{"formula": "(20-1)-oriented CuGaSSe surface", "sg": "#9", "xc": "DFT (r2SCAN)", "surface energy per unit area [J/m²]": 0.5}
{"formula": "NTi2", "sg": "#162", "xc": "DFT (r2SCAN)", "rigidity modulus [GPa]": 104, "Young's modulus E [GPa]": 267}
{"formula": "monoclinic Ba2BiO6Ta", "case": "light: sun, lifetime: 1, gap: G0W0, bands: semilocal", "xc": "G0W0@r2SCAN, with r2SCAN's spin-orbit correction", "calculated absorber band gap in the cell [eV]": 3.27, "measured": "Ba2BiO6Ta (R-3): band gap 3.2 eV (film, 40 nm, optical absorption)"}
{"formula": "Cs4I5In", "sg": "#75", "xc": "r2SCAN+rVV10", "rigidity modulus [GPa]": 8, "Young's modulus E [GPa]": 21}